Computed values

Measurements on AgBiS2 (P-3m1) find a volume of 22.79 Å³/atom (diffraction).
Task: estimate the DFT-LDA result for AgBiS2 [R-3m].
Answer: volume 20.9 Å³/atom

Experimentally, LiNbO3 (R3c) has a volume of 10.62 Å³/atom (293 K, diffraction).
Task: estimate the DFT (PBEsol) result for tetragonal lithium metaniobate (LiNbO₃) [P4mm, no. 99].
Answer: volume 12.4 Å³/atom

Q: What does DFT (PBE) give for trigonal Ga₂BAs₃ [P3m1, no. 156]?
A: The volume is 20.6 Å³/atom.

Q: What does DFT (PBEsol) give for trigonal GaAl₄B₇N₁₂ [P3m1, no. 156]?
A: The volume is 7.8 Å³/atom.

Q: What does MACE-MPA-0+D3(BJ) (machine-learned potential) give for rhombohedral ScSbSe₂Te [R3m, no. 160]?
A: The volume is 26.2 Å³/atom.

Task: estimate the r2SCAN meta-GGA result for orthorhombic ZnSn₃O₄ [Cmmm, no. 65].
Answer: volume 14.2 Å³/atom

Task: estimate the PBE+D3(BJ) result for monoclinic SnZrS₂Se₂ [Pm, no. 6].
Answer: volume 23.9 Å³/atom

Task: estimate the DFT (PBE) result for trigonal Cd₂EuAs₂ [P3̄m1, no. 164].
Answer: volume 25.5 Å³/atom

Q: What does PET-OMAD-S (machine-learned potential) give for Ta2NbAsC2 [Pm]?
A: The volume is 14.2 Å³/atom.

Q: What does PET-MAD-S 1.6 (machine-learned potential) give for monoclinic Al₃GaInSb₅ [Cm, no. 8]?
A: The volume is 30.4 Å³/atom.

Q: What does PET-OMat-S+D3(BJ) (machine-learned potential) give for InAl2P3 [P3m1]?
A: The volume is 21.9 Å³/atom.

Task: estimate the DFT-LDA result for 1T-SnSSe.
Answer: volume 23.0 Å³/atom

Q: What does r2SCAN meta-GGA give for triclinic NbTa₅CN₂ [P1, no. 1]?
A: The volume is 13.4 Å³/atom.

Task: estimate the DFT (PBE) result for Si5GeN8 [R-3m].
Answer: volume 8.7 Å³/atom

Task: estimate the PW91 result for tetragonal ordered Al₀.₅In₀.₅N [P4/mmm, no. 123].
Answer: volume 11.0 Å³/atom

Q: What does PET-OMAD-S+D3(BJ) (machine-learned potential) give for monoclinic palladium diphosphide (PdP₂) [C2/c, no. 15]?
A: The volume is 15.8 Å³/atom.